Simulation summary

r²SCAN, intrinsic part, bands filled at 300 K gives rock-salt SnSb (space group Fm-3m) a r²SCAN intrinsic SHC for a spin current polarized along its flow direction of 0 ħ/e S/cm and a r2SCAN SHC of 114 ħ/e S/cm.
r²SCAN gives Cd2GeI6 (space group R-3m) an ε_elec from r2SCAN of 5.60.
r²SCANh gives Sr2B2O5 (space group P21/c) an ε_inf of 2.66, a lowest zone-center optical phonon frequency of 62 1/cm and a highest zone-centre phonon wavenumber with the longitudinal-optical (LO) correction of 1510 1/cm.
r²SCAN gives CdHfO3 (space group Pnma) a magnetic moment of 0.00 μB per atom.
r²SCAN, Reuss's bound at 300 K gives Ta2Co6B (space group Fm-3m) a Reuss bulk modulus KR at room temperature (r2SCAN) of 222.7 GPa.
r²SCAN gives rhombohedral Bi2Te3 (space group R-3m) an ε_elec from r2SCAN of 20.32. Experiment gives it an electronic permittivity of 85 (single crystal, in the basal plane, infrared optics).
r²SCAN predicts that the (02-21) face of BaLaMgRuO6 (space group R3) has a surface energy of 1.34 J/m².
AMSET (on r²SCAN's bands) predicts that thortveitite (Sc2Si2O7) (space group C2/m) (wavelength: 193, thickness: 2000, diameter: 50, bias: 3, gap: HSE06, bands: semilocal, electron mobility: 41) (remark: with an input set by hand) has a photodiode hole mobility μh of 3.8 cm²/Vs.
r²SCAN+U predicts that spinel Ni2GeO4 has a dω/dP of the highest-frequency Γ-point mode of 4.88 cm⁻¹ per GPa, a mode Grüneisen parameter of the highest-frequency zone-center phonon of 1.35, a dω/dP of the highest Raman-active mode of 4.88 cm⁻¹ per GPa, a lowest mode Grüneisen parameter among Γ-point phonons above 50 cm⁻¹ of 0.14, a bulk modulus from hydrostatic compression of 208 GPa and a maximum zone-center phonon frequency without the nonanalytic correction of 755 1/cm.
r²SCAN gives GaGe2Sb (space group I-42d) a magnetic moment of 0.00 μB per atom.
r²SCAN gives NdMgHg (space group P-62m) a shear modulus G of 26 GPa and a modulus of elasticity in tension of 67 GPa.
HSE gives CuInSiSe4 (space group I-4) a valence-band Nv*K* at the HSE06 level of 0.7, a HSE06 hole effective mass along the lightest direction of 0.63 m_0, a mh* in the heaviest direction (HSE06) of 0.99 m_0, a smallest HSE06 direct gap between the top two valence bands near the band edge of 0.12 eV, an assured HSE06 complexity factor for holes of 0.7 and an assured m*_DOS,h (HSE06) of 0.56 m_0.
Boltzmann equation in PET-MAD, on a structure that the potential relaxed and DFT didn't gives In6S7 (space group P21/m) (temperature: 300) a κC/(κP + κC) at room temperature (phonon BTE, ML potential) of 33.42 %, a fractional four-phonon scattering rate Γ4/Γ_tot of heat-carrying phonons at room temperature from the Boltzmann transport equation (BTE) using an ML interatomic potential of 12.6 %, a κ-weighted median phonon MFP (MLIP, BTE, 300 K) of 4.8 nm, a κph(300 K) along a from Boltzmann transport with a machine-learned force field of 0.60 W m-1 K-1, a lattice thermal conductivity κb at room temperature from BTE calculations with an ML potential of 1.33 W m-1 K-1 and a lattice thermal conductivity along the c axis at room temperature (BTE, MLIP) of 0.53 W m-1 K-1.
DD-RSH-CAM with spin-orbit coupling gives BaNb2O6 (space group Pbam) a calculated VBM–CBM gap of 5.13 eV. As measured, BaNb2O6 (C2221) has a band gap of 3.77 eV (powder, diffuse reflectance).
r²SCAN+rVV10 predicts that RbCdGeAs2 (space group P-1) has a formation energy of -0.40 eV/atom.
r²SCAN predicts that Nb3Au2 (space group I4/mmm) has a shear modulus G of 61 GPa and a modulus of elasticity in tension of 165 GPa.
HSE gives KScGe2O6 (space group C2/c) a formation energy of -2.31 eV/atom.
r²SCAN+rVV10 gives the (010) surface of TiSnTe4 (space group Cmc21) a surface energy of 0.18 J/m².
r²SCAN predicts that MoCuZn2 (space group P4/mmm) has a calculated VBM–CBM gap of 0.00 eV.
r²SCAN gives the (100) face of Ca4Cu (space group C2/m) a surface energy of 0.47 J/m².
r²SCAN predicts that Rb2PdTe2 (space group Immm) has a volume of 35.6 Å3/atom.
r²SCAN predicts that the (100) face of TlIn5S6 (space group P21/m) has a surface energy of 0.36 J/m².
a symmetry test for polarity (on r²SCAN's structure) predicts that CdBeSe2 (space group I-42d) has an intrinsic coercive field of 0 MV/cm.
r²SCAN predicts that the (010) face of NaNb2O4(AsO4) (space group P21/c) has an IP of 7.88 eV.